Calculated properties

| Formula | Symmetry | Case | expt. | Method | Remark | Result |
|---|---|---|---|---|---|---|
| triclinic NiLaO4 | P-1, No. 2 | uniaxially strained by -2% along [001] | - | PBEsol | - | volume 12.7 Å3/atom |
| CuZnHgBTe4 | I-4 | - | - | r2SCAN | - | volume 26.3 Å3/atom |
| TiSiC2 | P-4m2 | -1% uniaxial strain along [001] | - | GW (G0W0 from PBEsol) | - | calculated VBM–CBM gap 0.83 eV |
| Ni3InSi2 | P6/mmm | - | - | HSE06 | - | density of states within about 0.2 eV of the Fermi energy 0.202 states/eV per atom |
| rhombohedral Lu2MgGeO6 | R3, No. 146 | -2.4% equibiaxial strain in (0001) | - | r2SCAN+SOC | - | volume 10.8 Å3/atom |
| Sc3AlO | P63/mmc | - | - | HSE12 | - | calculated VBM–CBM gap 0.00 eV |
| rhombohedral RbCl3 | R-3m, No. 166 | - | - | MACE-MPA-0+D3(BJ) (machine-learned potential) | - | bulk modulus B 12 GPa |
| Co2AgAl2 | C2/m | - | - | PBEsol+SOC | - | calculated VBM–CBM gap 0.00 eV |
| In5P3As2 | C2 | - | In5P3As2 (alloy, F-43m): band gap = 0.93 eV (film, 4 K, photoluminescence) | HSE06 | - | calculated minimum direct band gap 0.960 eV |
| rhombohedral CsClF6 | R-3, No. 148 | -1.6% equibiaxial strain in (0001) | - | r2SCAN | - | calculated minimum direct band gap 3.690 eV |
| Ba2LaBiO6 | Fm-3m | - | Ba2LaBiO6 (monoclinic double perovskite, C2/m): optical gap = 1.77 eV (powder, diffuse reflectance) | B1WC | - | calculated minimum direct band gap 4.186 eV |
| rhombohedral Al3In2As3P2 | R3m, No. 160 | under 4.5 GPa | - | GFN1-xTB (tight binding) | - | volume 21.9 Å3/atom |
| Sc4PdNi2Cu | R-3m | +4.5% shear strain between [0001] and [1-100] | - | rev-vdW-DF2 | - | density of states within about 0.2 eV of the Fermi energy 0.700 states/eV per atom |
| orthorhombic ordered In0.75Ga0.25P | Amm2, No. 38 | - | - | PBEsol | - | volume 25.3 Å3/atom |
| monoclinic W4HfS10 | C2/m, No. 12 | - | - | rMS-RPBEl | doubtful: it includes the strain energy of another functional's geometry | formation energy -0.64 eV per atom |
| monoclinic Cu8WCr | P2/m, No. 10 | - | - | r2SCAN | - | density of states within about 0.4 eV of the Fermi energy 0.512 states/eV per atom; max. Γ phonon freq. (computed cell) 275.1 cm⁻¹ |
| rhombohedral Ga2Mg3O6 | R3m, No. 160 | -2.4% equibiaxial strain in (0001) | - | r2SCAN | - | strain energy 13.56 meV per atom; average in-plane stress (tensile positive) -8.572 GPa |
| TiGeS2Se2 | P-3m1 | - | - | LDA | - | density of states within about 0.2 eV of the Fermi energy 0.280 states/eV per atom |
| cubic BiNi4In4Sb3 | P-43m, No. 215 | - | - | r2SCAN | - | volume 20.5 Å3/atom |
| CsBiF4 | P4/mmm | - | - | HSE06 | - | calculated minimum direct band gap 6.274 eV |
| MgNb2Ti | P4/mmm | - | - | PBEsol | - | volume 17.9 Å3/atom |
| orthorhombic Sn2LaKO6 | Imm2, No. 44 | - | - | evGW0@r2SCAN | - | calculated VBM–CBM gap 3.88 eV |
| orthorhombic Al2La2Sc | Cmmm, No. 65 | - | - | PBEsol | without LO-TO splitting | highest-frequency Γ mode without LO–TO splitting 287 cm⁻¹ |
| cubic ordered Zr0.5Ti0.5V2 | F-43m, No. 216 | - | - | HSE06 | without LO-TO splitting | highest-frequency Γ mode without LO–TO splitting 212 cm⁻¹ |
| orthorhombic Al2AgBaSi | Imm2, No. 44 | - | - | r2SCAN | - | electron-phonon coupling parameter 0.303; electron mean free path λ (300 K) 10.73 nm |
| Pd4Se | P-421c | -2% biaxial strain in the (001) plane | unstrained Pd4Se (P-421c): band gap = 0 eV (a metal, no gap) | r2SCAN | - | calculated VBM–CBM gap 0.00 eV |
| hexagonal VN | P-62m, No. 189 | - | - | GFN1-xTB (tight binding) | - | frequency of the lowest Γ-point optical mode (negative values denote imaginary frequencies) 138.8 cm⁻¹ |
| B3 BeSe | - | -1.2% equibiaxial strain in (111) | - | HSE06 | - | frequency of the lowest Γ-point optical mode (negative values denote imaginary frequencies) 518.2 cm⁻¹ |
| tetragonal SrC2 | I4/mmm, No. 139 | -4.5% equibiaxial strain in (001) | unstrained SrC2 (I4/mmm): volume = 19.09 Å³/atom (diffraction) | PBEsol | - | volume 16.9 Å3/atom |
| CuAl2-type NiTa2 | I4/mcm, No. 140 | +1.5% equibiaxial strain in (001) | unstrained NiTa2 (I4/mcm): volume = 15.55 Å³/atom (diffraction) | EAM (force field) | - | volume 15.6 Å3/atom |
| ZnV2O6 | C2 | - | - | HSE06 | doubtful: it includes the strain energy of another functional's geometry | formation energy -2.21 eV per atom |
| Sr2Pt3Sn | R-3m | on the lattice of Sr2Rh3Sn | - | r2SCAN+D3(BJ)-ATM+SOC | - | density of states within about 0.2 eV of the Fermi energy 0.468 states/eV per atom |